Simulation summary

Pb2Si2CGe3 in #35 was studied in PET-MAD-S 1.6 (machine-learned potential), where its cell volume per atom equals 22.8 Å³/atom. sphalerite-type cadmium(II) selenide was studied in PET-OMat-S (machine-learned potential), where its K0 equals 45 GPa. When CdSe (wurtzite, P63mc) is measured, the bulk modulus is 53 GPa. Within LDA, a sheet of thallium thiogallate (+1% in-plane biaxial strain) is found to have a lowest q = 0 optical phonon frequency ν_opt (minus sign if imaginary) of 46.09 cm⁻¹. Within SCAN, CaCu2SnSe4 in I-4 is found to have a calculated min. direct gap of 0.223 eV. Within PBEsol, Sr5Si3 in #140 ((001)-plane biaxial strain: +1%) (remark: doubtful) is found to have an average DOS within approximately ±0.4 eV of the Fermi level of 0.496 states/eV per atom. Within mBJ, double perovskite Cs2KInF6 is found to have a CBM effective mass of 0.86 m_0. Within LDA, CdO in F-43m (+0.75% biaxial strain in the (001) plane) is found to have a cell volume per atom of 15.9 Å³/atom. When unstrained CdO (Fm-3m) is measured, the volume is 12.94 Å³/atom (diffraction). magnesium monosulfide in #216 was studied in PBE, where its ε(0) equals 6.7. Experimentally, MgS (rock salt, Fm-3m) has a static permittivity of 11. Within revPBE, BiVSe4 in #65 (fixed BiNbSe4 cell) is found to have an average DOS within approximately ±0.2 eV of the Fermi level of 0.741 states/eV per atom, a spin polarisation near the Fermi level of 49.68 % and a maximum local spin moment of 1.084 Bohr magnetons. cubic perovskite barium titanium oxide (external pressure of 6 GPa) was studied in rigid-ion Morse (force field), where its cell volume per atom equals 12.4 Å³/atom. As measured, BaTiO3 (Pm-3m) at ambient pressure has a volume of 12.87 Å³/atom (diffraction). CaBPF10 in #189 was studied in PBEsol, where its CBM effective mass equals 0.75 m_0. KYS2 in R-3m was studied in PBE, where its ε(0) equals 12.4. PbSnBi2 in #156 (under biaxial strain of +1.5% in the (0001) plane, other dimensions fixed) was studied in PW91, where its calculated band gap equals 0.00 eV. Na2MnCl4 in Pbam (-1.5% uniaxial strain along [001]) was studied in PBE, where its a equals 6.976 Å, its lattice constant b equals 12.14 Å, its c lattice constant equals 3.814 Å, its theoretical density equals 2.495 g/cm3, its average nearest-neighbor distance equals 2.619 Å and its minimum first-shell coordination distance d_min of Mn equals 2.509 Å. As measured, Na2MnCl4 (Pbam) has a = 6.93, b = 11.86, c = 3.86 Å (diffraction, on the paper's own axes). As measured, unstrained Na2MnCl4 (Sr2PbO4 type, Pbam) has a density of 2.54 g/cm³ (single crystal, X-ray density). Cd2HgS2Se in #156 (external pressure of 0.5 GPa) was studied in PBE, where its relative volume change equals -0.990 %. Within PBEsol, CaMg2Sb2 in #164 ((0001)-plane biaxial strain: +1.5%) (remark: doubtful) is found to have an ε(0) of 17.4.